Computed values

TiW₂ (space group P3̄m1, no. 164)
functional: MACE-MPA-0 (machine-learned potential)
incompressibility: 253 GPa

zinc-blende AlP (space group F4̄3m, no. 216)
functional: GGA-PBEsol
remark: without LO-TO splitting
maximum zone-center phonon frequency (no LO-TO splitting): 435 cm^-1
observed: zone-centre TO phonon 13.2 THz

ordered Mg₀.₅Cd₀.₅S (space group P3m1, no. 156), +3% uniaxial strain along [0001]
functional: GGA-PBEsol
atomic volume: 23.9 Å³ per atom

A15 Ta₃Au (space group Pm3̄n, no. 223)
functional: r²SCAN
computed VBM–CBM gap: 0.00 eV
observed: band gap 0 eV (A15, a metal, no gap)

WSi₃C₄ (space group P3m1, no. 156)
functional: PET-OMAD-S (machine-learned potential)
second-order elastic constant C44: 76.89 GPa
isotropic Poisson ratio (VRH): 0.284
longitudinal wave speed c_L in a polycrystal: 7.835 km/s
aggregate shear-wave velocity V_S: 4.305 km/s
Debye temperature from elastic constants: 643.8 K

AlB2-type NbB2 (space group P6/mmm)
functional: PET-MAD-S 1.6 (machine-learned potential)
atomic volume: 9.3 Å³ per atom

AgIr (space group P4/mmm, no. 123)
functional: r²SCAN
mean density of states in a window of roughly ±0.4 eV centred on E_F: 0.930 states/eV per atom
spin polarization near E_F: -29.22 %
maximum atom-resolved spin moment: 0.931 μB

wurtzite InN (space group P63mc), +4.5% biaxial strain in the (0001) plane
functional: GFN1-xTB (tight binding)
atomic volume: 18.4 Å³ per atom
observed: unstrained InN (P63mc): volume 15.39 Å³/atom (diffraction)

ZB GaAs, +4.5% biaxial strain in the (001) plane, other dimensions held
functional: GGA-PBEsol
remark: doubtful
ΔE vs. the undeformed cell: 37.83 meV/atom
mean in-plane normal stress in the tension-positive convention: 5.610 GPa

NbV₂B₆ (space group R3̄m, no. 166)
functional: GGA-PBEsol
atomic volume: 8.2 Å³ per atom

MoNbAlC (space group P6̄m2, no. 187)
functional: SevenNet-l3i5 (machine-learned potential)
atomic volume: 14.3 Å³ per atom

CaGe (space group Cmcm, no. 63), on the lattice of CaSi
functional: GGA-PBEsol
average nearest-neighbor distance: 2.782 Å
mean distance d_avg of the 2 nearest atoms from the Ge site: 2.533 Å

CsCl-type RuAl, at 10 GPa
functional: GGA-PBE
atomic volume: 13.0 Å³ per atom
observed: RuAl (Pm-3m) at ambient pressure: volume 13.39 Å³/atom (diffraction)

TaSiC₂ (space group P3m1, no. 156)
functional: r²SCAN
bulk resistivity at room temperature: 76.5 μΩ-cm

3C-SiC (space group F-43m), -2.4% biaxial strain in the (001) plane
functional: GGA-PBEsol
ρ_calc: 3.328 g/cm^3
average nearest-neighbor distance: 1.867 Å
shortest C nearest-neighbour distance: 1.867 Å
maximum distance from C to its first-shell neighbors: 1.867 Å
strain component in the direction normal to (001): 1.644 %
observed: unstrained SiC (β, cubic, F-43m): density 3.21 g/cm³ (theoretical)

Cd₂ZnSeTe₂ (space group I4̄m2, no. 119)
functional: PET-OMat-S (machine-learned potential)
atomic volume: 31.9 Å³ per atom